Computed values

RbBrF2 (space group P63/mmc) (+1% biaxial strain in the (0001) plane) was studied in DFT (LDA), where its E_strain equals 0.274 meV/atom and its mean in-plane stress σ∥ (positive = tensile) equals 0.181 GPa.

Within optB88-vdW, B₃Sb₂P (space group Cmc2₁) is found to have a ΔE_mix vs. P63mc BP and P63mc BSb of 46.64 meV/atom.

Within PET-OMAD-S+D3(BJ) (machine-learned potential), Li₂InAlSe₄ (space group I-4) is found to have a frequency of the lowest Γ-point optical mode (negative values denote imaginary frequencies) of 60.45 1/cm.

Within DFT-r2SCAN, V₃GaO₈ (space group Cm) (-3.6% uniaxial strain along [010], other dimensions held) is found to have a magnetization M of 0.17 Bohr magnetons per atom.

Within DFT-r2SCAN, IrO2 (space group P42/mnm) is found to have a ρph(300 K) in the ab plane of 7.358 μΩ·cm, a ρph(300 K) along c of 12.21 μΩ·cm, an electron-phonon coupling strength λ of 0.166 and an electronic mean free path ℓ at 300 K of 15.54 nm. When IrO2 (P42/mnm) is measured, the resistivity is 28 μΩ cm (rutile, single crystal, in the basal plane, 300 K, resistivity) and the resistivity is 49 μΩ cm (rutile, single crystal, along c, 300 K, resistivity).

Within r2SCANh+SOC, InGa4Al3P8 (space group R3m) is found to have a computed direct band gap of 2.139 eV.

Ga₂SiTe (space group I-42d) (-1% uniaxial strain along [001]) was studied in TPSSh, where its computed Eg equals 1.37 eV.

Within MS0, MgCdZn₄Te₆ (space group P3m1) is found to have a computed Eg of 1.21 eV.

ScZrN2 (space group R-3m) was studied in PET-MAD-S 1.6 (machine-learned potential), where its formation enthalpy equals -2.14 eV atom⁻¹.

Mo₂IrNi (space group Pmmm) was studied in MACE-MPA-0 (machine-learned potential), where its cell volume per atom equals 14.0 Å³ per atom.

Within r2SCAN+rVV10, SrMg₅P₄ (space group P-3m1) (remark: doubtful: it includes the strain energy of another functional's geometry) is found to have a formation enthalpy of -0.96 eV atom⁻¹.

Within SevenNet-0 (machine-learned potential), La2Al2O2Se3S (space group Pmc21) (remark: without LO-TO splitting) is found to have a highest phonon wavenumber at q = 0 (without LO–TO splitting) of 724 1/cm.

Hf₃PtAl₃Si₂ (space group P-62m) was studied in DFT-r2SCAN, where its computed Eg equals 0.00 eV.

Within DFT-PBEsol, indium(III) antimonide-IV (space group Cmcm) is found to have a distance from In to its farthest first-shell neighbor of 3.508 Å.

Cd4S2SeTe (space group C2/m) was studied in DFT-PBEsol, where its cell volume per atom equals 22.1 Å³ per atom.

Within DFT-PBEsol, WGeSi (space group C2/c) is found to have a formation enthalpy of -0.08 eV atom⁻¹.

Zr₂N₂Te (space group P6₃/mmc) (at 15 GPa) was studied in DFT-PBEsol (remark: without LO-TO splitting), where its highest phonon wavenumber at q = 0 (without LO–TO splitting) equals 615 1/cm.

Cu₃Sn (space group P6₃/mmc) (+3% biaxial strain in the (11-20) plane, other dimensions held) was studied in PET-MAD-S 1.6 (machine-learned potential), where its frequency of the lowest Γ-point optical mode (negative values denote imaginary frequencies) equals 71.75 1/cm.

MgZnSe₂ (space group P3m1) was studied in WC, where its frequency of the lowest Γ-point optical mode (negative values denote imaginary frequencies) equals 50.08 1/cm.

Within MACE-MPA-0 (machine-learned potential), AgGaSeTe (space group Cc) (at 1.5 GPa) (remark: without LO-TO splitting) is found to have a highest phonon wavenumber at q = 0 (without LO–TO splitting) of 219 1/cm.

Within SevenNet-l3i5 (machine-learned potential), CaMnF₆ (space group R-3) (-3% uniaxial strain along [0001]) is found to have an E_strain of 1.201 meV/atom and a uniaxial tensile stress (negative in compression) of -0.747 GPa.

Within DFT-r2SCAN, Cu₃VS₂Te₂ (space group Cmm2) (remark: without LO-TO splitting) is found to have a highest phonon wavenumber at q = 0 (without LO–TO splitting) of 433 1/cm.

Within DFT-PBEsol, Lu₂NbVO₈ (space group I-4) is found to have a formation enthalpy of -3.14 eV atom⁻¹.

Within HISS+SOC, Ba₄B₂O₆BrCl (space group P3m1) is found to have a cell volume per atom of 20.3 Å³ per atom.